Calculated properties

According to HSE06, the (100) surface of ZnAg2SiO4 in I-4 (9.9 Å film) has an electron affinity of 4.8 eV.
At the PET-OMat-S+D3(BJ) (machine-learned potential) level, a sheet of InGaSSe in Cm (2 layers) shows a cleavage energy of 0.4 J/m2.
At the BEEF-vdW level, a Zn-on-Ag substitution (Zn_Ag) in AgAuZr6 in Pm-3 (1 in 4) (remark: doubtful: it includes the strain energy of another functional's geometry) shows a substitution energy of -0.6 eV.
According to HSE06, a (110)-cut slab of TaZrC (about 9 Å thick (on the ordered crystal's own axes)) has a density of states within about 0.2 eV of the Fermi level of 0.473 states/eV per atom.
According to r2SCAN, an Y-on-Ba substitution (Y_Ba) in Ba4LiSb3O12 in Im-3m (1 in 8) has a lattice constant a of 8.250 Å, a mean distance from the doped site to its 12 nearest neighbours of 2.816 Å and a change in volume per atom of 0.390 %.
According to PBEsol, Cu4Ag3 in I4/mmm (remark: without LO-TO splitting) has a highest zone-center phonon of 237 cm-1.
According to PBEsol, Ta4AuSiC2 in P-6m2 has a theoretical band gap of 0.0 eV.
According to PBEsol, the (100) surface of perovskite NiGdO3 in Pnma (10.9 Å film) has a density of states within about 0.2 eV of the Fermi level of 0.311 states/eV per atom, a spin polarisation near the Fermi level of -29.04 % and a largest spin moment on one atom of 6.856 μB.
According to r2SCAN, the (110) surface of RuTaO4 in I41md (9.6 Å film) has an electron affinity of 6.2 eV.
According to MACE-MPA-0+D3(BJ) (machine-learned potential), VTiO4 in P21/m has a volume of 16 Å³/atom.
According to PBEsol, a neutral Sn monovacancy (V_Sn) (site 2 of 2) in Sn3Ca9O2 in P-3m1 (28-atom cell) (remark: doubtful: the moment doesn't fit the electron count, so bands are partly filled on this k-mesh) has a net spin moment of the cell of 1.75 μB and a largest spin moment on one atom of 0.061 μB.
At the HSE06 level, MnMg5S6 in C2/m shows a formation energy of -1.5 eV/atom.
At the PET-OMat-S (machine-learned potential) level, S substituting for N (6-fold site) in Ba2VN3 in Cmcm (1 in 18) shows a substitution energy of 0.2 eV.
At the PBEsol+SOC level, rock-salt CeSb shows a density of states within about 0.2 eV of the Fermi level of 4.657 states/eV per atom, a largest spin moment on one atom of 0.636 μB and a largest orbital moment on one atom, in size of 0.731 μB. As measured, CeSb (Fm-3m) has an ordered moment of 2 μB (magnetically ordered phases, for Ce, quoted from earlier experiments).
According to SOGGA, a W-on-Zr substitution (W_Zr) (15-fold site) in AlZr3N in Cmcm (1 in 18) has a substitution energy of 1.7 eV.
At the AM05 level, Au2Sr2Ba5 in P-3m1 (remark: doubtful: it includes the strain energy of another functional's geometry) shows a formation energy of -0.1 eV/atom.
At the r²SCAN+rVV10 level, a W-on-Cu substitution (W_Cu) in 3R β-CuCNS in R3m (1 in 8) shows a theoretical widest gap near the Fermi level of 0.397 eV and a theoretical gap between filled and empty levels of 0.211 eV. As measured, undoped CuCNS (beta, hexagonal (rhombohedral), R3m) has a band gap of 3.6 eV (powder, UV-visible absorption).
At the r2SCAN level, Hf3ZrRh4Cu4Zn4 in I222 shows a theoretical band gap of 0.0 eV.
According to r2SCAN, an As-on-S substitution (As_S) in Ag3CrS4 in I-42m (1 in 16) (remark: doubtful: it includes the strain energy of another functional's geometry) has a substitution energy of 1.4 eV.
At the r2SCAN level, a neutral Co-on-Pd antisite defect (Co_Pd) in GaPdCoTi in I-4m2 (32-atom cell) (remark: doubtful: the average over energy may be far from the value at the Fermi level itself, and can even change the other way) shows a density of states within about 0.4 eV of the Fermi level of 0.449 states/eV per atom.
According to r2SCAN, a neutral Al monovacancy (V_Al) (site 4 of 4) in Al4Ga4As7Sb in Cm (32-atom cell, from the pure elements) (remark: doubtful) has a formation energy of 3.9 eV.
At the r²SCAN+D3(BJ) level, Sn2PtS6 in R-3 shows a volume of 22 Å³/atom.
According to MACE-MPA-0 (machine-learned potential), a Zn-on-Al substitution (Zn_Al) (next to 3 As and 1 P) in Al2BPAs2 in P3m1 (1 in 8) has a substitution energy of 0.7 eV.
According to PBEsol, Zr10FeSb5 in C2 has a lattice constant a of 12.33 Å, a lattice constant b of 11.05 Å and a lattice constant c of 5.461 Å.
At the MACE-MPA-0 (machine-learned potential) level, In2AgMnSe4 in I-42m shows a formation energy of -0.4 eV/atom.
At the PET-MAD-S 1.6+D3(BJ) (machine-learned potential) level, Na2KCs3P3H3 in R3 shows a transverse speed of sound in a polycrystal of 1.897 km/s and an elastic Debye temperature of 207.7 K.
At the AM05 level, the (100) surface of Sn2AgRh2 in P4/mbm (11.3 Å film) shows a density of states within about 0.2 eV of the Fermi level of 0.558 states/eV per atom.
According to PBEsol, Fe2SiGe in P4/mmm has a bulk modulus of 231 GPa.
According to HSE06, the (10-10) surface of Sr2Ag3In6 in P-62m (7.3 Å film) (remark: doubtful) has a density of states within about 0.2 eV of the Fermi level of 0.285 states/eV per atom.
At the PBEsol level, the (10-10) surface of RuSc6Ge2 in P-62m (18.7 Å film) shows a surface energy of 1.4 J/m2.
At the r2SCAN level, Fe substituting for Co (site 4 of 5) in Co5Pt7 in Cm (1 in 15) shows a lattice constant a of 11.30 Å, a lattice constant b of 3.821 Å, a lattice constant c of 8.538 Å, a mean distance from the doped site to its 12 nearest neighbours of 2.615 Å and a change in volume per atom of 0.091 %.
At the SevenNet-l3i5 (machine-learned potential) level, NiYMg2 in Cmcm shows a shear modulus (Hill average) of 17.02 GPa, a Young's modulus (Hill average) of 46.92 GPa, a Poisson's ratio (Hill average) of 0.378, a longitudinal speed of sound in a polycrystal of 4.689 km/s, a transverse speed of sound in a polycrystal of 2.077 km/s and an elastic Debye temperature of 254.4 K.